Within HSEsol, tetragonal KN3 [I4/mcm] is found to have a ΔE_f of -0.13 eV per atom. Experimentally, it has a formation enthalpy of -0.00363 eV/atom (298 K). Within DFT (r2SCAN), cochromite (cobalt chromite) is found to have a ΔE_f of -2.14 eV per atom. As measured, it has a formation enthalpy of -1430 kJ/mol (298 K, thermochemical tables). Within PBE0, triiron aluminide [Fm-3m, #225] is found to have a ΔE_f of -0.12 eV per atom. When Fe3Al (Fm-3m) is measured, the formation enthalpy is -78 kJ/mol (assessed experimental data). zinc-blende gallium phosphide was studied in r2SCANh, where its ΔE_f equals -0.55 eV per atom. Experimentally, it has a formation enthalpy of -24.8 kcal/mol (sphalerite, 298 K, from cell with red phosphorus, emf). monoclinic Li2ZrO3 [C2/c] was studied in vdW-DF-cx, where its ΔE_f equals -2.85 eV per atom. As measured, it has a formation enthalpy of -1777 kJ/mol (298.15 K, isoperibol solution calorimetry). Within DFT (PBEsol), A15 triniobium aluminide [Pm-3n, #223] is found to have a ΔE_f of -0.18 eV per atom. In the lab, it shows a formation enthalpy of -77 kJ/mol (powder, 298 K, Knudsen effusion vapour pressure). Within optB88-vdW, livingstonite HgSb4S8 is found to have a ΔE_f of -0.29 eV per atom. Within B3LYP, YbCl2 [Pbca] is found to have a ΔE_f of -2.56 eV per atom. Experimentally, it has a formation enthalpy of -800 kJ/mol (298 K). K2Si2O5 [Cc] was studied in PET-OMATPES (a learned potential that was trained on r2SCAN), at its own relaxed structure and not DFT's, where its ΔE_f equals -2.74 eV per atom. In experiments on K2Si2O5 (Cc), the formation enthalpy is -2508.7 kJ/mol, or -2.889 eV/atom (monoclinic, 298 K). Within vdW-DF3-opt2, ReSi [P213] is found to have a ΔE_f of -0.26 eV per atom. As measured, it has a formation enthalpy of -52.7 kJ/mol (298 K). Within DFT (r2SCAN), CsCl-type PdLu is found to have a ΔE_f of -0.94 eV per atom. Within vdW-DF2, NiHoSb [F-43m, #216] is found to have a ΔE_f of -0.80 eV per atom. Within vdW-DF-cx, D022 Pd3Ta [I4/mmm, #139] is found to have a ΔE_f of -0.52 eV per atom. In experiments on it, the formation enthalpy is -144.4 kJ/mol (direct synthesis calorimetry at 1473 K). Mn5Si3O12 [Ia-3d] was studied in revPBE+D3 (remark: D3 may have made this false), where its ΔE_f equals -2.04 eV per atom. Within optB88-vdW, K4GeP4S12 [C2/c, #15] is found to have a ΔE_f of -0.72 eV per atom. CdCs2Ge3Se8 [P212121, #19] was studied in r2SCAN+D4, where its ΔE_f equals -0.74 eV per atom. Within B3LYP, NaCl-type lanthanum monotelluride is found to have a ΔE_f of -1.76 eV per atom. In experiments on it, the formation enthalpy is -279.2 kJ/mol, or -1.447 eV/atom (298 K, Knudsen effusion mass spectrometry). Within RPBE, gamma-indium monoselenide (remark: it relaxed far from the starting structure) is found to have a ΔE_f of -0.53 eV per atom. As measured, InSe (R3m) has a formation enthalpy of -118 kJ/mol (at 298 K). Heusler SnVFe2 was studied in DFT (PBE), where its ΔE_f equals -0.03 eV per atom. Within vdW-DF-cx, SnPtHf [F-43m, #216] is found to have a ΔE_f of -0.96 eV per atom. Within BLYP, zinc-blende gallium antimonide is found to have a ΔE_f of -0.21 eV per atom. In experiments on GaSb (F-43m), the formation enthalpy is -0.228 eV/atom (zincblende, 298 K). Within SCAN, pyrite-type rhodium diselenide is found to have a ΔE_f of -0.44 eV per atom. D023 HfAl3 [I4/mmm] was studied in PBE0, where its ΔE_f equals -0.47 eV per atom. When it is measured, the formation enthalpy is -148 kJ/mol, or -0.384 eV per atom (give or take 0.021, at 300 K, by direct drop calorimetry). K2S [Fm-3m] was studied in r2SCAN+D4, where its ΔE_f equals -1.25 eV per atom. When it is measured, the formation enthalpy is -380.6 kJ/mol (powder, 298.15 K, National Bureau of Standards selected value from evaluated thermochemical measurements).